First-principles data

Calculations on Ba₆SbB₃S₁₂ (P2₁/c, monoclinic) with RPBE (remark: it relaxed far from the starting structure) yield a lattice constant a of 13.369 Å, a lattice constant b of 21.617 Å, a lattice constant c of 8.819 Å and a cell angle β of 102.77 degrees.
With vdW-DF-cx, we obtain for NaCrSi₂O₆ pyroxene an elastic constant C33 of 270 GPa, an elastic constant C44 of 65.4 GPa and an elastic constant C66 of 97.8 GPa.
With HSE06+D3, we obtain for zinc-blende GaN (F4̄3m, cubic) a TO phonon at Γ of 568 cm⁻¹. In experiments on it, the zone-centre TO phonon is 558 cm⁻¹ (zincblende, 300 K, Raman scattering).
Calculations on epsilon-FeSi (P213) with vdW-DF-cx yield a net magnetic moment of 0.00 μB/atom. Measurements on FeSi (phase not stated) find a saturation moment per atom of 0.1 μB (5 K, disordered alloy, per Fe atom, magnetisation measurements).
Calculations on FeOCl (Pmmn, orthorhombic) (structure optimized with r2SCAN+rVV10+U) with LAK yield a theoretical least direct gap of 1.67 eV.
Calculations on Ba₂TbNbO₆ (I4/m, tetragonal) with HSE06+D3 (remark: of the electrons alone, at long wavelengths) yield a refractive index of 2.06 and a birefringence of 0.0160.
With vdW-DF3-opt2, we obtain for fcc Cu a longitudinal speed of sound of 4.94 km/s, a transverse speed of sound of 2.42 km/s and a Debye temperature of 350 K. In experiments on Cu (Fm-3m), the longitudinal speed of sound is 4759 m/s (fcc, bulk waves), the transverse speed of sound is 2.3 km/s (fcc) and the Debye temperature is 345 K (0 K, from elastic constants).
Calculations on epsilon-TeI₄ with GGA-PBE yield a volume of 51.3 Å³/atom.
Calculations on spinel LiTi₂O₄ (Fd3̄m, cubic) with optB86b-vdW yield a net magnetic moment of 0.00 μB/atom.
With B3LYP, we obtain for Y5Sn3 (P63/mcm) a lattice constant a of 9.006 Å and a lattice constant c of 6.676 Å. In the lab, it shows a = 8.902, c = 6.536 Å (diffraction).
With SCAN, we obtain for spinel ZnGa2O4 (Fd-3m) a bulk modulus of 202 GPa. Measurements on it find a bulk modulus of 233 GPa (spinel).
With r²SCAN, we obtain for GdB₆ (Pm3̄m, cubic) a lattice constant a of 4.101 Å. In the lab, GdB6 (Pm-3m) shows a = 4.12 Å (D2_1 (CaB6 type)).